Computed values

* Zr5Si4 (space group #166), +1.5% biaxial strain in the (0001) plane: r2SCAN lattice constant a 4.021 Å, lattice constant c 39.45 Å, density 5.127 g/cm³, mean distance to the nearest neighbour 2.669 Å, shortest distance from Si to its first shell of neighbours 2.613 Å, longest distance from Si to its first shell of neighbours 2.771 Å; vs experimental value: unstrained Zr5Si4 (P41212): density 5.682 g/cm³ (X-ray)
* Fe5Co4Ni (space group #123): EAM (force field) (remark: without LO-TO splitting) top optical phonon 286 cm-1
* BaAl2In2O7 (space group #176), at 4.5 GPa: rev-vdW-DF2 mean electron mass 0.36 m_e
* FeCo2Ru5 (space group #65): SevenNet-0 (machine-learned potential) (remark: not the ground state; doubtful: it relaxed to a cell whose proportions differ from the given one's by over 8%) energy of formation 0.10 eV/atom
* In4N3P (space group #9): r2SCAN energy relative to the Pm order 2.951 meV/atom
* Cs2N3Cl (space group #127): HSE06 (remark: doubtful) mean electron mass 0.69 m_e
* lithium thioantimonite (space group #148), +2% biaxial strain in the (0001) plane, other dimensions held: LDA (remark: doubtful) mean electron mass 0.89 m_e
* CrWN2 (space group #8), -2.25% biaxial strain in the (001) plane, other dimensions held: HSE06 net moment 0.00 μB/atom
* TiNb2MoS8 (space group #44), at 1.5 GPa: TM density of states within about 0.4 eV of the Fermi level 0.634 states/eV per atom
* V2Sn3S6Se4 (space group #156): r²SCAN+rVV10 (remark: doubtful: the average over energy may be far from the value at the Fermi level itself, and can even change the other way) density of states within about 0.4 eV of the Fermi level 0.347 states/eV per atom
* zinc silicon phosphide (space group #33), -1.5% uniaxial strain along [100]: HSE06 calculated smallest direct gap 2.063 eV, median energy of the optical transitions 5.543 eV, energy relative to the unstrained cell 2.122 meV/atom, uniaxial stress, positive in tension -2.276 GPa; vs experimental value: unstrained ZnSiP2 (I-42d): smallest direct gap 2.96 eV (298 K)
* Sc4In3N7 (space group I4mm): HSE06 calculated band gap 1.29 eV
* Rb2NaFeH6 (space group #164): PBEsol net moment 0.10 μB/atom
* Cu3Ta13 (space group Amm2): r2SCAN density of states within about 0.4 eV of the Fermi level 0.865 states/eV per atom
* Cu2ZnSiSe2Te2 (space group #5): HSE06 calculated smallest direct gap 1.393 eV, hole mass (harmonic mean over directions) 0.300 m_e
* La3NbO7 (space group #63), +2.4% uniaxial strain along [010], other dimensions held: MACE-MPA-0 (machine-learned potential) energy relative to the unstrained cell 4.268 meV/atom, uniaxial stress, positive in tension 3.680 GPa
* Sc2MnAuC (space group P4/mmm): HSE06 (remark: not the ground state; doubtful: it includes the strain energy of another functional's geometry) energy of formation -0.51 eV/atom
* MgPtPd2 (space group #123): MS-PBEl energy of formation -0.52 eV/atom
* C18H10Cl2O2S2 (space group P-1): r²SCANh calculated band gap 2.01 eV; vs experimental value: optical gap 2.08 eV (295 K, optical spectroscopy)
* A15 niobium: r2SCAN density of states within about 0.2 eV of the Fermi level 1.357 states/eV per atom
* Ti3Pd5 (space group P4/mmm), at 10 GPa: r2SCAN change in volume -4.907 %
* C14H24N2NiO15P4 (space group C2/c): r²SCAN+rVV10 volume 9.2 Å³/atom; vs experimental value: volume 9.56 Å³/atom (293 K, diffraction)
* CoCuAl (space group #74): PBEsol (remark: doubtful) net moment 0.37 μB/atom
* Ag3Cd2BiO6 (space group #12): HSE06 (remark: doubtful) calculated smallest direct gap 0.885 eV